crystal  symmetry  case  measured  functional  remark  calculated lowest direct band-gap energy E_dir [eV]
monoclinic Sn₂SSe₃  Pm  uniaxial strain ε = +0.8% along [001]  -  HSE06  doubtful: the k-points may have missed a band edge, or a crossing of bands  1.475
orthorhombic Ga₅P₂As₃  Imm2  uniaxial strain ε = +1% along [010]  unstrained GaAs0.6P0.4 (alloy, F-43m): band gap = 1.91 eV (300 K)  GLLB-SC  -  1.652
BaBrI  -  atomically thin sheet  -  HSEsol  -  5.664
rhombohedral Ge₄Te₃Se  R3m  -  -  HSE06  -  0.328
GeSb2S4  R3m  +4.5% uniaxial strain along [11-20]  -  mBJ  -  0.180
monoclinic GeSi₂N₄  Pm  under biaxial strain of +2.4% in the (100) plane, other dimensions fixed  -  PBE  -  3.154
CdHgBr₄  -  atomically thin sheet  -  HSE06@PBE  -  3.258
trigonal GaAlN₂  P3m1  -2.4% biaxial strain parallel to (0001)  -  PBEsol  -  2.653